Computed values

crystal, symmetry, system, method, volume [Å³ per atom], measured
tetragonal SnCa4Te5, "I4/mmm, no. 139", at 1.5 gigapascals, r2SCAN, 31.6, -
orthorhombic Ti4Zr2GeAs2, "Amm2, no. 38", -, r2SCAN, 17.7, -
tetragonal Ti3HfN2, "P4mm, no. 99", +0.75% axial strain in the [001] direction, r2SCAN+SOC, 13.1, -
orthorhombic Zn2SnCaO4, "Pmm2, no. 25", -, MACE-MPA-0 (machine-learned potential), 16.9, -
K2NiF4-type dicalcium germanate, -, -, r2SCAN, 11.7, "Ca2GeO4 (Pnma): volume = 14.46 Å³/atom (295 K, diffraction)"
infinite-layer CuSrO2, -, -, SevenNet-l3i5 (machine-learned potential), 13.6, -
orthorhombic Co2Nb2GeSi, "Pmc21, no. 26", -, MACE-MPA-0 (machine-learned potential), 13.9, -
Ti5Ru6Al, Immm, -, HSE12, 14.0, -